compound; symmetry; case; expt.; method; cell volume per atom [Å^3/atom]
intermetallic CaZnGa2; #166; -; -; HSE06 hybrid DFT; 21.6
scandium lutetium oxide ScLuO3; #187; -; -; r²SCAN+D3(BJ); 15.8
La2GeMoO8; I-4; +0.8% biaxial strain in the (001) plane; -; r²SCAN+SOC; 13.8
Na4Br3I; #221; -; -; HSE06 hybrid DFT; 28.9
intermetallic Ba2SrIn2; #164; -; -; MACE-MPA-0 (machine-learned potential); 43.6
Ba2Zn2PSbF2; P4mm; -; -; TM; 21.5
rubidium gold iodide Rb2AuI; #160; -; -; HSE06 hybrid DFT; 48.6
niobium vanadium carbide NbV2C2; #166; -; -; DFT (PBEsol); 10.9
hafnium telluride HfTe; #186; -; -; DFT-LDA; 25.6
tungsten zirconium titanium nitride W3ZrTi2N6; #123; -; -; r2SCAN meta-GGA; 10.2
intermetallic MnPd3; #166; -; MnPd3 (I4/mmm): volume = 14.83 Å³/atom (diffraction); MACE-MPA-0 (machine-learned potential); 15.4
YTeI; #59; -; -; PET-OMAD-S+D3(BJ) (machine-learned potential); 33.9
Ti2CAs; #166; -; -; r2SCAN meta-GGA; 13.4
BaPdSnSi2; I4mm; -; -; WC; 22.0
Cu4SnSiS6; Cm; -; -; DFT (PBEsol); 18.3
SrTeSO6; #146; -; -; rVV10; 21.4
indium gallium phosphide InGa2P3; #119; P = 8 GPa; -; GAM; 20.6
Hf2TaSe4Te2; #156; +0.5% [1-100] uniaxial strain; -; HSE06+D3(BJ); 23.9
cesium thallium vanadium selenide Cs2TlVSe4; #121; -1.5% [110] uniaxial strain; -; r2SCAN meta-GGA; 36.0
YLuAl2; P4/mmm; -; -; r²SCAN+SOC; 22.3
Cs3TeO4F; P-43m; -1.5% biaxial strain in the (111) plane; -; SevenNet-l3i5+D3(BJ) (machine-learned potential); 26.1
zirconium vanadium carbide ZrV3C4; #221; -; -; HSE06 hybrid DFT; 9.8
B2 RhAl; Pm-3m; -; -; DFT-LDA; 12.8
PbCd2SeTe2; Cm; +1.5% uniaxial strain along [010]; -; r2SCAN meta-GGA; 36.5